First-principles data

formula, symmetry, system, theory, remark, result, lab value
monoclinic ZnCdBi₄O₁₂, Pm, +0.8% biaxial strain in the (100) plane, PET-OMat-S+D3(BJ) (machine-learned potential), -, average volume per atom 14.3 Å^3/atom, -
rhombohedral RhCo₄, R3̄m, -, GGA-PBEsol, -, average volume per atom 11.2 Å^3/atom, -
orthorhombic NbWMo₂S₈, Pmm2, at 1.5 GPa, PBE+D3(BJ), doubtful, density of states N(E) averaged over approximately E_F ± 0.4 eV 0.239 states/eV per atom, -
cubic VZn₃, Pm3̄m, -, rSCAN, -, density of states N(E) averaged over approximately E_F ± 0.2 eV 0.461 states/eV per atom; average Fermi velocity 3.860 10⁵ m/s, -
fcc Ir, Fm-3m, -, LDA (VWN), -, density of states N(E) averaged over approximately E_F ± 0.2 eV 0.945 states/eV per atom; average Fermi velocity 7.739 10⁵ m/s, -
orthorhombic KLaRu₂O₆, Amm2, -, GGA-PBEsol, -, a-axis lattice constant 7.354 angstrom; b lattice parameter 3.217 angstrom; length of lattice vector c 10.14 angstrom; mass per unit volume 6.589 g/cc; average distance from each atom to its closest neighbor 2.075 angstrom; minimum distance from O to its nearest neighbors 1.846 angstrom, -
hexagonal ScGaO₃, P6₃cm, -, HSE03, -, theoretical energy band gap 4.73 eV, -
monoclinic Ga₅InN₆, P2/m, on the lattice of Sc5InN6, GGA-PBE, -, theoretical energy band gap 0.00 eV, -
orthorhombic ordered Ga₀.₇₅Al₀.₂₅Sb, Amm2, +2% uniaxial strain along [010], GGA-PBE, doubtful: the gap is so narrow that the bands may be crossed or inverted, theoretical energy band gap 0.03 eV, -
wurtzite CdTe, -, -, GGA-PBEsol, without LO-TO splitting, ω_max(Γ) 144 1/cm, CdTe (F-43m): highest zone-centre phonon = 141 cm⁻¹ (Raman scattering)
trigonal LaMn₂SbBi, P3m1, -, MACE-MPA-0 (machine-learned potential), -, G_H 11.61 GPa; E_VRH 32.18 GPa; elastic stiffness constant C11 75.01 GPa; elastic stiffness constant C12 22.06 GPa; elastic stiffness constant C13 38.26 GPa; elastic stiffness constant C33 80.34 GPa, -
γ-CuBr, F4̄3m, "+2% uniaxial strain along [111], other dimensions held", GGA-PBEsol, without LO-TO splitting, ω_max(Γ) 140 1/cm, "unstrained CuBr (F-43m): highest zone-centre phonon = 135 cm⁻¹ (77 K, inelastic neutron scattering)"
trigonal LaBi₂TiO₆, P3m1, -, r²SCAN+rVV10, -, theoretical energy band gap 0.00 eV, -
orthorhombic BaH₂, Pnma, -2.4% uniaxial strain along [100], GGA-PBEsol, -, total (electronic + ionic) dielectric constant 10.7, -
Ge, -, -, DFT-LDA, without LO-TO splitting, ω_max(Γ) 293 1/cm, "highest zone-centre phonon = 300.7 cm⁻¹ (diamond, single crystal, 298 K, Raman scattering)"
BN, F-43m, at 3 GPa, r2SCAN meta-GGA, -, average volume per atom 5.8 Å^3/atom, BN (F-43m) at ambient pressure: volume = 5.91 Å³/atom (diffraction)